Calculated properties

| crystal | symmetry | functional | result | experiment |
|---|---|---|---|---|
| Li2W2O7 (lithium ditungstate) | #2 | r²SCAN+U | shear modulus μ 30 GPa; Young modulus 79 GPa | - |
| orthorhombic mercury oxide | - | r²SCAN | average volume per atom 16.7 Å³ per atom | volume 16.07 Å³/atom (diffraction) |
| A-site-ordered perovskite YCu3Mn4O12 | #204 | r²SCAN+U | largest site-resolved magnetic moment 2.87 μ_B; μ_0M_s 0.61 T; Fermi-level spin polarization magnitude 100 %; ferromagnetic stabilization energy relative to the lowest competing magnetic order -51 meV per magnetic atom | saturation moment per atom 0.47 μB (distorted perovskite, NaMn7O12 type, 4.2 K, magnetisation isotherms) |
| Ti6CN | #163 | r²SCAN | E_form -0.78 eV atom⁻¹ | - |
| ordered SiTe0.5Se0.5 | #166 | r²SCAN | shear modulus μ 51.5 GPa; Young modulus 120 GPa | - |
| pyroxene NaGe2VO6 | - | r²SCAN+U | bulk modulus 98 GPa | - |
| Cd3Zn2TeSe4 | #44 | HSE06+D3 | theoretical E_g (direct) 1.35 eV; theoretical E_g (with SOC) 1.27 eV; crystal density 5.75 g cm⁻³; decomposition energy (negative if stable) 26 meV atom⁻¹ | - |
| YZnSn2 | #129 | r²SCAN | average volume per atom 23.2 Å³ per atom | - |